Simulation summary

formula	symmetry	method	volume [A^3/atom]	observed
Cu2ZnSnTe3Se	Cm	r²SCAN+rVV10	26.8	-
SrAl₂O₄	P2₁, monoclinic	r2SCAN	13.7	volume 13.71 Å³/atom (diffraction)
Ba₂LuSbO₆	Fm3̄m, cubic	r2SCAN	14.7	-
Sc₄GeS₃	Cmmm, orthorhombic	r2SCAN	18.6	-
CsPrHgTe₃	Cmcm, orthorhombic	r²SCAN+rVV10	38.3	-
CuMg2AlS4	I-42m	r2SCAN	20.5	-
antiperovskite La₃AlN	Pm3̄m, cubic	r2SCAN	26.5	-
Ga₇AlAs₈	F4̄3m, cubic	r2SCAN	22.8	-
Li₂ZrCl₆	P3̄1m, trigonal	r²SCAN+rVV10	22.4	-
CaTm₃Mn₄Si₄	P4mm, tetragonal	r2SCAN	18.9	-
Sc₄Mg₃Zn	P4/mmm, tetragonal	r2SCAN	22.0	-
Zr₂PtAl₃	P6₃/mmc, hexagonal	r2SCAN	17.2	-
KCoO₂	P4/nmm, tetragonal	r2SCAN	14.2	volume 14.36 Å³/atom (diffraction)
Ti₆N₅	C2/m, monoclinic	PBEsol	10.1	-
Hg₂GeSiP₄	I4̄, tetragonal	r²SCANh	21.6	-
Mg₅Pd₁₀Si₁₆	F4̄3m, cubic	r2SCAN	16.1	volume 16.09 Å³/atom (diffraction)
FeCo₇	Im3̄m, cubic	r2SCAN	11.0	-
inverse trirutile Cr₂TeO₆	-	r²SCAN+U	10.4	volume 10.35 Å³/atom (diffraction)
MgZr₃	Cmcm, orthorhombic	r2SCAN	23.0	-
Ca₃FeRhO₆	R3̄c, rhombohedral	r2SCAN	11.8	volume 11.94 Å³/atom (diffraction)
RbCu₂TaSe₄	Ama2, orthorhombic	r2SCAN	27.0	volume 26.66 Å³/atom (diffraction)
stillwellite-type PrGeBO₅	P3₁, trigonal	r²SCAN+rVV10	11.9	-
ZrNiSn half-Heusler	-	r²SCAN+rVV10	18.9	volume 19.04 Å³/atom (diffraction)
LuAlO₃	Pnma, orthorhombic	r2SCAN	9.9	-
SmPtGe	Pnma, orthorhombic	r2SCAN	20.2	-
MnCo₅Ga₆	P4/mmm, tetragonal	r2SCAN	12.0	-
wadeite-type K₂Si₄O₉	-	r²SCAN+rVV10	11.9	volume 12.00 Å³/atom (diffraction)
Sc₄ZnIn₃	P4/mmm, tetragonal	r2SCAN	21.4	-
Ho₃CrC₃	Cmcm, orthorhombic	r2SCAN	15.8	-
ferroelectric LiTaO₃	-	HSE06	10.5	volume 10.57 Å³/atom (293 K, diffraction)
BaSn(BO₃)₂	R3̄, rhombohedral	r²SCANh	12.8	-
Zr₃Ga₅	Cmcm, orthorhombic	r2SCAN	17.8	-